DFT results

ZrW3TiC5 in R3m, +2.4% biaxial strain in the (0001) plane, other dimensions held by PBE => D(E) averaged from about 0.2 eV below to about 0.2 eV above E_F 0.419 states/eV per atom
Fe2IrPd in #123 by MACE-MPA-0 (machine-learned potential) (remark: not the ground state) => average volume per atom 13.8 Å³ per atom
Na3LiS4 in #164, under biaxial strain of +2.4% in the (0001) plane by GW (G0W0@PBE) => calculated band gap 3.00 eV
Ca2ScVO6 in I4/m, +1% biaxial strain in the (001) plane by HSE06 => calculated band gap 2.87 eV
GaScN2 in P-4m2 by PBE => average volume per atom 13.2 Å³ per atom
TiSnS4, sheet by PBE (remark: doubtful) => workfunction 6.42 eV
Zn4S2SeTe in #156, P3m1-ordered, unlike-pair fraction 30% by PBEsol => calculated band gap 0.24 eV
BaSrZr2O6 in #123, P4/mmm-ordered, unlike-pair fraction 33% by CHGNet 0.3.0+D3(BJ) (machine-learned potential) (remark: doubtful: the cells may differ in a second way, such as a distortion that only some of them made, so their differences needn't come from the stated change) => average volume per atom 14.8 Å³ per atom
Cd3Zn3S5Se in #156 by LDA => electron effective mass m* 0.11 m_0
Bi6TeSe5 in P3m1, -1% biaxial strain in the (0001) plane by PET-OMAD-S+D3(BJ) (machine-learned potential) => average volume per atom 27.9 Å³ per atom
SnGeSiSe6 in #3, under biaxial strain of -0.8% in the (100) plane by PBEsol => total energy per atom referenced to zero strain 0.492 meV atom⁻¹, average in-plane stress (σ_xx + σ_yy)/2 (tensile > 0) -0.267 GPa
TiOS in #156 by vdW-DF => average volume per atom 16.6 Å³ per atom
Ru2B3 in #194 by LAK (remark: doubtful: it includes the strain energy of another functional's geometry) => formation energy -0.30 eV per atom
InGa2AlO6 in #146, R3-ordered, unlike-pair fraction 23% by r2SCAN (remark: doubtful: it includes the strain energy of another functional's geometry) => configurational energy relative to the ordered R3 structure containing 54% unlike pairs 3.831 meV atom⁻¹
AlIn2GaO6 in #146 by MACE-MPA-0 (machine-learned potential) => stiffness matrix element C44 72.90 GPa, Voigt-Reuss-Hill Poisson ratio ν_VRH 0.291, polycrystalline longitudinal sound velocity 6.582 km/s, shear sound speed (polycrystalline) 3.571 km/s, Debye characteristic temperature from elastic data 533.4 K
HfTiNb2Si4 in #6 by LDA (remark: doubtful: it includes the strain energy of another functional's geometry) => formation energy -0.74 eV per atom
Ag3Cu2NiSn2 in #160 by SevenNet-l3i5 (machine-learned potential) => average volume per atom 16.8 Å³ per atom
Ba2BiNbO6 in #38 by HSE03 => calculated band gap 1.03 eV [experiment: Ba2BiNbO6 (double perovskite, R-3): band gap 2.8 eV (film, 300 K, UV-vis-NIR absorption)]
Sb6STe8, ultrathin sheet, biaxial in-plane strain ε = +1.6% by TPSS => electron affinity (EA) 4.52 eV
Mg2GeSiN4 in #7, uniaxially strained by +2.25% along [100] by LDA => average volume per atom 11.1 Å³ per atom
Pb4SSe2Te in #12, uniaxially strained by +2% along [010] by PBEsol => distance from Se to its farthest first-shell neighbor 3.077 Å, average lateral strain -0.649 %
tantalum(IV) selenide in #194, 1 GPa by LDA => D(E) averaged from about 0.2 eV below to about 0.2 eV above E_F 0.820 states/eV per atom
scandium sesquitelluride, ultrathin sheet, uniaxially strained by +2% along a shortest lattice vector by PET-MAD-S 1.6 (machine-learned potential) => frequency of the lowest Γ-point optical mode (negative values denote imaginary frequencies) 44.77 cm^-1
Zr2GeO6 in #164 by SevenNet-0 (machine-learned potential) => stiffness matrix element C44 151.2 GPa